Formula; Symmetry; Case; Theory; Remark; net spin moment [μ_B/atom]; expt.
ZrVP; P-62m; -; AM05; -; 0.29; -
Ni2GeO4; Fd-3m; at 4 GPa; PBEsol; -; 0.57; -
FeSc5S6; P-31m, #162; -; PBEsol; not the ground state; 0.18; -
Pd2Pt2Co; I4mm, #107; in the unit cell of CoPt2Ni2; r2SCAN; -; 0.63; -
AuCrS2; R-3m; +2% biaxial strain in the (10-10) plane, other dimensions held; r2SCAN50; -; 0.00; -
B2 CoFe; Pm-3m; -2.4% biaxial strain in the (110) plane; r2SCAN-L; -; 2.27; unstrained CoFe (Pm-3m): saturation moment per atom 2.4 μB (nearly complete atomic order)
Ni2TiCoN; P4/mmm, #123; in the unit cell of CoPtNi2N; AM05; -; 0.00; -
Pt8IrCo; P4/m, #83; -; HSEsol; -; 0.51; -
nickel metasilicate; R-3, #148; -; PBEsol; -; 0.40; -
IrPd5As; P4/mmm; -; MS-B86bl; -; 0.21; -
double perovskite barium manganese tungstate; Fm-3m, #225; -; PBEsol; not the ground state; 0.49; -
VCu3; Pm-3m; -; HISS; -; 0.87; -
LaMn2Ge2N; Cmmm; +1% biaxial strain in the (001) plane; r2SCAN; -; 0.00; -
Heusler Co2TiGe; -; under biaxial strain of +2% in the (110) plane; mTASK; doubtful; 0.50; unstrained Co2TiGe (Fm-3m): saturation moment per atom 0.4975 μB (polycrystal, 2 K, SQUID-VSM saturation magnetization)
CrRbTeS; Cm, #8; -; HSE06; -; 0.75; -
FeCo4; I4/m; -; r2SCAN; -; 2.01; Fe0.2Co0.8 (alloy): saturation moment per atom 1.95 μB